{"formula": "BaGa₂MgP₄Sr", "sg": "Cm, No. 8", "xc": "r2SCAN", "calculated direct band gap [eV]": 0.791}
{"formula": "LaNaO₆Zr₂", "sg": "Pmn2₁, No. 31", "xc": "LDA", "calculated direct band gap [eV]": 3.697}
{"formula": "HgPb₃S₄", "sg": "P4̄3m, No. 215", "xc": "HSE06", "calculated direct band gap [eV]": 1.940, "hole effective mass mh* harmonically averaged over directions [mₑ]": 0.775}
{"formula": "CdO", "sg": "P6₃mc, No. 186", "xc": "r2SCAN", "remark": "doubtful: the gap is so narrow that the bands may be crossed or inverted", "calculated direct band gap [eV]": 0.089, "lab value": "CdO (phase not stated): smallest direct gap = 2.28 eV (100 K, thermoreflectance)"}
{"formula": "InN", "sg": "P4₂/mnm, No. 136", "case": "-1.5% (001) biaxial strain, out-of-plane dimension fixed", "xc": "r2SCAN", "calculated direct band gap [eV]": 0.248, "lab value": "unstrained InN (P63mc): band gap = 0.7 eV (photoluminescence)"}
{"formula": "ordered PbZnSe₀.₅Te₁.₅", "sg": "P4̄m2, No. 115", "case": "pressurized to 1.5 GPa", "xc": "HSE06", "calculated direct band gap [eV]": 1.344, "median optical transition energy [eV]": 3.941}
{"formula": "Li2Ta2Se3S", "sg": "P3m1", "xc": "PBEsol", "calculated direct band gap [eV]": 1.324}
{"formula": "CdS", "sg": "R3m, No. 160", "xc": "r2SCAN", "calculated direct band gap [eV]": 1.600, "lab value": "CdS (wurtzite, P63mc): band gap = 2.42 eV (at Γ)"}
{"formula": "GeO₄Ti", "sg": "P4̄2₁m, No. 113", "xc": "r2SCAN", "calculated direct band gap [eV]": 1.966}
{"formula": "O₆PSbSc₂", "sg": "R3m, No. 160", "xc": "PBEsol", "calculated direct band gap [eV]": 3.277}
{"formula": "GeSi5", "sg": "P2/c", "case": "+3% biaxial strain in the (001) plane", "xc": "GFN1-xTB (tight binding)", "calculated direct band gap [eV]": 0.194}
{"formula": "C₁₈H₈O₄", "sg": "P2₁/c, No. 14", "xc": "HSE06+D3", "calculated direct band gap [eV]": 3.435, "hole effective mass mh* harmonically averaged over directions [mₑ]": 6.036}